Q: What does DFT (PBEsol) give for GaAlSb$_{2}$ (#26)?
A: The atomic volume is 28.8 A^3/atom.

Q: What does DFT-LDA give for NaLiO (F-43m)?
A: The atomic volume is 10.8 A^3/atom.

Q: What does HSE06 hybrid DFT give for Bi$_{2}$ScInO (#123)?
A: The atomic volume is 23.7 A^3/atom.

Task: estimate the r2SCAN meta-GGA result for BeHg4S3Te2 (R3m).
Answer: atomic volume 27.3 A^3/atom

Task: estimate the r2SCAN meta-GGA result for Ta5Zr (P2/m).
Answer: atomic volume 18.8 A^3/atom

Task: estimate the DFT (PBEsol) result for ZnIn$_{2}$SnO$_{6}$ (#146) (-1.2% uniaxial deformation along [0001]).
Answer: atomic volume 12.0 A^3/atom

Q: What does r2SCAN+rVV10 give for Ni4GaGe3 (Im-3m)?
A: The atomic volume is 12.3 A^3/atom.

Task: estimate the HSE06 hybrid DFT result for Au$_{2}$SnSb (#166).
Answer: atomic volume 23.1 A^3/atom

Task: estimate the r2SCAN meta-GGA result for LiRuF$_{6}$ (#149) (+2.4% isotropic strain within the (0001) plane).
Answer: atomic volume 12.2 A^3/atom

Task: estimate the DFT (PBEsol) result for LaAl$_{2}$Si$_{2}$ (#164).
Answer: atomic volume 21.3 A^3/atom

Q: What does PET-OMAD-S (machine-learned potential) give for Ag$_{2}$CdHfSe$_{2}$Te$_{2}$ (#42)?
A: The atomic volume is 29.6 A^3/atom.

Task: estimate the PET-OMat-S (machine-learned potential) result for Pb2GeSn (P3m1).
Answer: atomic volume 36.7 A^3/atom

Task: estimate the DFT (PBEsol) result for B3 beryllium telluride (-1% uniaxial deformation along [001]).
Answer: atomic volume 22.0 A^3/atom

Task: estimate the r2SCAN+D4 result for HgMg4S5 (I-4m2).
Answer: atomic volume 23.1 A^3/atom

Q: What does HSE06 hybrid DFT give for MgTiZn (#129)?
A: The atomic volume is 17.7 A^3/atom.

Q: What does BLYP give for InAlP$_{2}$ (#122)?
A: The atomic volume is 24.4 A^3/atom.

Q: What does SevenNet-0 (machine-learned potential) give for ZnHg$_{3}$Te$_{4}$ (#160)?
A: The atomic volume is 34.9 A^3/atom.

Task: estimate the CHGNet 0.3.0 (machine-learned potential) result for lead(II) titanate (#12).
Answer: atomic volume 14.2 A^3/atom
In the lab, PbTiO3 (P4mm) shows a volume of 12.68 Å³/atom (298 K, diffraction).

Task: estimate the r2SCAN+SOC result for ZnAl$_{4}$P$_{4}$S (#160).
Answer: atomic volume 20.4 A^3/atom

Q: What does DFT (PBEsol) give for BeSe (P42/mnm)?
A: The atomic volume is 17.6 A^3/atom.

Task: estimate the PET-OMat-S (machine-learned potential) result for TaCoRh (#12).
Answer: atomic volume 14.1 A^3/atom

Task: estimate the DFT (PBEsol) result for Na$_{2}$SnTeO$_{6}$ (#146).
Answer: atomic volume 13.2 A^3/atom
In the lab, Na2SnTeO6 (P21/c) shows a volume of 11.35 Å³/atom (diffraction).

Task: estimate the HSE06 hybrid DFT result for CaPdAuP$_{2}$ (#119).
Answer: atomic volume 17.7 A^3/atom

Task: estimate the r2SCAN meta-GGA result for Ga$_{3}$In$_{2}$As$_{4}$Sb (#44).
Answer: atomic volume 26.2 A^3/atom

Task: estimate the CHGNet 0.3.0 (machine-learned potential) result for SrCaLa4In2N2 (I4/mmm).
Answer: atomic volume 27.3 A^3/atom

Task: estimate the r2SCAN meta-GGA result for Al5P4As (R3m).
Answer: atomic volume 21.0 A^3/atom

Task: estimate the DFT-LDA result for α-quartz silicon(IV) oxide (#154).
Answer: atomic volume 12.2 A^3/atom
Measurements on it find a volume of 12.54 Å³/atom (diffraction).

Task: estimate the r2SCAN meta-GGA result for RhPt5 (P4/mmm).
Answer: atomic volume 15.0 A^3/atom

Task: estimate the HSE06 hybrid DFT result for InAl$_{3}$As$_{2}$Sb$_{2}$ (#6).
Answer: atomic volume 27.3 A^3/atom

Q: What does HSE06 hybrid DFT give for HfGe (#62)?
A: The atomic volume is 18.2 A^3/atom.

Task: estimate the DFT (PBEsol) result for Sn5Se4Te (Immm).
Answer: atomic volume 27.2 A^3/atom

Task: estimate the DFT (PBEsol) result for zinc-blende indium monoantimonide (#216) (+3.6% uniaxial deformation along [110]).
Answer: atomic volume 34.8 A^3/atom
When unstrained InSb (F-43m) is measured, the volume is 34.12 Å³/atom (diffraction).